Simulation summary

Compound; Space group; System; Method; Volume [Å³/atom]; experimental value
monoclinic ZrTiHf2N4; P2/m; -; PBEsol; 11.0; -
cubic CuRuTi2; Fm-3m; -; BEEF-vdW; 14.7; -
tetragonal AlAu2In; P4/mmm; -; PBEsol; 18.1; -
Al6PAs2Sb3; P3m1; -; r²SCAN; 25.7; -
Ca3Y; Pm-3m; -; WC; 37.1; -
rhombohedral Zn3Cd2CuO6; R3; -; r²SCAN; 13.1; -
Ni2CuIn; P4/mmm; -; SevenNet-l3i5 (machine-learned potential); 13.4; -
rhombohedral Mg3BeSTe3; R3m; -; PET-OMat-S (machine-learned potential); 28.3; -
orthorhombic Hg3K3Rb3Te2Se; Imm2; -; r²SCAN; 36.3; -
orthorhombic PtIrSr2C2; Pmmm; -; HISS; 19.8; -
monoclinic Al3V2; C2/m; [001] axis strained uniaxially by -2%; PET-OMAD-S (machine-learned potential); 14.1; -
orthorhombic indium(III) phosphide; Cmc2_1; -; LDA; 24.7; InP (F-43m): volume = 25.41 Å³/atom (diffraction)
orthorhombic Pb2HfGeO8; Cmm2; -; r²SCAN; 12.4; -
tetragonal SnGaCa2; P4/mmm; -; PBEsol; 25.7; -
monoclinic PtTaSe3Te; Cm; -3.6% (100) biaxial strain; rVV10; 23.7; -
ScInN2; Pmmn; -; r²SCAN; 12.1; -
hexagonal GaTa4C2P; P-6m2; -; MACE-MPA-0 (machine-learned potential); 13.8; -
rhombohedral AgMg3Ba2; R-3m; -; SevenNet-l3i5 (machine-learned potential); 31.7; -
rhombohedral BiAl4AsSb2; R3m; -; mBEEF; 28.3; -
4H-silicon carbide; P6_3mc; -2.4% (0001) biaxial strain; LDA; 9.8; unstrained SiC (R3m): volume = 10.33 Å³/atom (diffraction)
ZnGaAlS2O2; C2; +1% biaxial strain in the (001) plane; r²SCAN; 16.6; -
orthorhombic Rb3KBr2Cl2F4; Amm2; -; SevenNet-l3i5 (machine-learned potential); 27.5; -
tetragonal MgSrO2; P4/nmm; -; MS2; 13.7; -
tetragonal lanthanum arsenate; I4_1/amd; -; HISS; 14.8; -